Computed values

## HoRh [No. 221]
BEEF-vdW results
remark: 4f moments left out
net magnetic moment: 0.00 μB per atom

## EuF2 [Fm-3m]
RPBE results
volume: 18.0 Å³ per atom
experimental value: volume 16.23 Å³/atom (diffraction)

## InBr [Cmcm]
DFT (PBEsol) results
lattice constant a: 4.470 Å
lattice constant b: 12.026 Å
lattice constant c: 4.496 Å
experimental value: a = 4.46, b = 12.39, c = 4.73 Å (diffraction, on the paper's own axes)

## NaAlGe [No. 129]
AM05 results
volume: 21.1 Å³ per atom
experimental value: volume 21.46 Å³/atom (diffraction)

## zinc-blende HgSe [No. 216]
revTPSS results
TO phonon at Γ: 111 cm⁻¹
experimental value: zone-centre TO phonon 130 cm⁻¹ (zinc blende, 298 K, resonance Raman scattering)

## NbRh3 [Pm-3m]
LAK results
bulk modulus: 233 GPa

## Na2MnGe2Se6 [No. 140]
MS2 results
remark: in its own antiferromagnetic order
net magnetic moment: 0.00 μB per atom

## rock-salt RbF [No. 225], r²SCAN-relaxed geometry
LC-ωPBE results
theoretical band gap: 13.25 eV
experimental value: band gap 10.3 eV (NaCl structure)

## BaMn2As2 [No. 139]
revPBE+D3 results
spin moment of Mn: 3.29 μB
experimental value: ordered moment 3.9 μB (ThCr2Si2 type, for Mn)

## half-Heusler TiPtSn
r²SCAN+D3 results
volume: 19.5 Å³ per atom
experimental value: volume 19.48 Å³/atom (diffraction)

## TbPO4 [I41/amd]
vdW-DF3-opt2 results
volume: 12.1 Å³ per atom
experimental value: volume 12.19 Å³/atom (diffraction)

## hexagonal InGaO3
B3LYP results
volume: 11.8 Å³ per atom
experimental value: volume 11.42 Å³/atom (diffraction)

## matlockite-type BaClF [P4/nmm]
r²SCAN, Reuss's bound at 300 K results
bulk modulus: 43 GPa
experimental value: bulk modulus 44 GPa (single crystal, 298 K, ultrasonic pulse echo and Brillouin scattering)

## Gd(NO3)(OH)2 [No. 4]
vdW-DF-cx results
spin moment of Gd: 6.84 μB

## NaInSe2 [No. 166], r²SCAN-relaxed geometry
HISS results
theoretical least direct gap: 2.43 eV

## cubic perovskite KMnF3 [No. 221]
PBE0 results
isotropic shear modulus: 30.4 GPa
isotropic Young's modulus: 79.2 GPa
isotropic Poisson's ratio: 0.301
elastic constant C11: 119 GPa
elastic constant C12: 39.9 GPa
elastic constant C13: 39.9 GPa
experimental value: shear modulus 32.5 GPa (VRH average of elastic constants of Aleksandrov et al.), Poisson's ratio 0.294 (cubic perovskite, 298 K, Hill average of single-crystal elastic constants, ultrasonic pulse), C11 115.3 GPa (perovskite, 293 K, sound velocity), C12 39.7 GPa (perovskite, 293 K, sound velocity)

## P-phase NaNbO3 [No. 57]
optB86b-vdW results
theoretical least direct gap: 2.42 eV
experimental value: smallest direct gap 4.45 eV (295 K, spectroscopic ellipsometry)

## CdI2-type TiCl2 [P-3m1]
r²SCAN+rVV10 results
remark: in its own antiferromagnetic order
net magnetic moment: 0.00 μB per atom

## lawsonite (CaAl2Si2O7(OH)2·H2O) [No. 63]
MS2 results
formation energy: -2.42 eV per atom
experimental value: formation enthalpy -4846 kJ/mol for CaAl2Si2O7(OH)2(H2O) (lawsonite, 298 K)

## B2 TiRu [No. 221]
hybrid DFT (HSE06) results
volume: 14.2 Å³ per atom
experimental value: volume 14.47 Å³/atom (diffraction)

## NaCl-type SrO
r²SCAN+D4 results
lattice constant a: 5.149 Å
experimental value: a = 5.134 Å (rock-salt)

## Ba3MgTa2O9 [P-3m1], on the r2SCAN structure
mBJ results
theoretical least direct gap: 4.77 eV

## Bi2MnTe4 [No. 166]
optB88-vdW results
remark: in its own antiferromagnetic order
net magnetic moment: 0.00 μB per atom

## Cr3B4 [Immm]
DFT (PBEsol) results
formation energy: -0.51 eV per atom
experimental value: formation enthalpy -281.2 kJ/mol (orthorhombic, 298 K)